Experimentally, ZrO2 (P21/c) has a band gap of 5.5 eV. HSE06@PBE predicts that monoclinic zirconium dioxide has a calculated band gap E$_g$ of 5.63 eV. hybrid DFT (HSE06) predicts that an atomically thin sheet of H$_2$MnO$_2$ (biaxially strained in plane by +2%) has a calculated band gap E$_g$ of 1.97 eV. PBE0@PBE gives ZrHf3O8 (Cmmm) a calculated band gap E$_g$ of 6.41 eV. LDA+U gives cubic Li$_4$CoF$_7$ (F$\bar{4}$3m) (+1.5% biaxial strain parallel to (001)) (remark: doubtful: the cells may differ in a second way, such as a distortion that only some of them made, so their differences needn't come from the stated change) a calculated band gap E$_g$ of 2.10 eV. DFT-PBE gives orthorhombic AgCu$_3$Ni$_2$Sn$_2$ (Amm2) (pressurized to 4 GPa) a calculated band gap E$_g$ of 0.00 eV. DFT-PBE gives Ni4GeSi3 (R3) (-1.5% biaxial strain in the (10-10) plane) a calculated band gap E$_g$ of 0.00 eV. In the lab, Se (P3121) shows a band gap of 1.74 eV. hybrid DFT (HSE06) predicts that Se (P3121) has a calculated band gap E$_g$ of 1.07 eV. In experiments on SnO2 (rutile, P42/mnm), the band gap is 3.8 eV (powder, UV-vis-NIR diffuse reflectance). DFT (r2SCAN) predicts that trigonal tin dioxide (SnO$_2$) (P3$_1$21) has a calculated band gap E$_g$ of 2.33 eV. DFT (r2SCAN) gives rhombohedral HfTaCN (R3m) (in the HfZrCN lattice) a calculated band gap E$_g$ of 0.00 eV. DFT (LDA) gives hexagonal Ti$_4$ZnSnC$_2$ (P$\bar{6}$m2) a calculated band gap E$_g$ of 0.00 eV. DFT (LDA) predicts that monoclinic Sc$_2$InGaS$_6$ (Cm) (-1% biaxial strain parallel to (001)) has a calculated band gap E$_g$ of 1.24 eV. HSE06@PBE predicts that trigonal In$_3$Ga$_2$BN$_6$ (P3m1) has a calculated band gap E$_g$ of 1.10 eV.